First-principles data

Calculations on Sn₄S₇Se in R3m with PET-OMAD-S (machine-learned potential) yield a formation energy of -0.4 eV per atom.

With revPBE+D3(BJ), we obtain for Sn₃SiTe₈ in P-3m1 (remark: doubtful: it includes the strain energy of another functional's geometry) a formation energy of -0.1 eV per atom.

With DFT (PBEsol), we obtain for Ta3VO10 in Cm a formation energy of -2.6 eV per atom.

With WC, we obtain for tetragonal calcium titanium trioxide perovskite (remark: doubtful: it includes the strain energy of another functional's geometry) a formation energy of -3.4 eV per atom. Measurements on CaTiO3 (Pnma) find a formation enthalpy of -1660.6 kJ/mol, or -3.4422 eV/atom (298 K).

Calculations on Hf2TiO6 in Immm with DFT (PBE) yield a formation energy of -3.2 eV per atom.

With DFT (PBEsol), we obtain for RuIr in Cmmm a formation energy of 0.5 eV per atom.

With DFT (PBE), we obtain for FeCoPdB in I-4 a formation energy of -0.1 eV per atom.

Calculations on GaAlPSb in I-4m2 with r²SCAN+SOC (remark: doubtful: it includes the strain energy of another functional's geometry) yield a formation energy of -0.4 eV per atom.

With DFT (PBEsol), we obtain for CaZnO₂ in R-3m a formation energy of -2.2 eV per atom.

Calculations on beta-copper(II) diphosphate in C2/m with vdW-DF yield a formation energy of -1.6 eV per atom.

With vdW-DF-C09, we obtain for Sn₅STe₄ in I4/mmm a formation energy of -0.4 eV per atom.

Calculations on Ca₂RhO₄ in Cmce with r2SCAN meta-GGA yield a formation energy of -2.3 eV per atom.

Calculations on TiO2 in Pnma with WC (remark: doubtful: it includes the strain energy of another functional's geometry) yield a formation energy of -3.1 eV per atom. In experiments on TiO2 (phase not stated), the formation enthalpy is -944.7 kJ/mol (298 K).

With r2SCAN meta-GGA, we obtain for ZrNbO4 in Pmmn a formation energy of -3.2 eV per atom.

Calculations on AlTaS₂Se₂ in Pm with r²SCAN+D3(BJ) yield a formation energy of -1.0 eV per atom.

With DFT (PBEsol), we obtain for L12 Pt3Ga in Pm-3m a formation energy of -0.5 eV per atom. Measurements on it find a formation enthalpy of -165 kJ/mol, or -0.428 eV/atom (powder, direct synthesis calorimetry at 1373 K).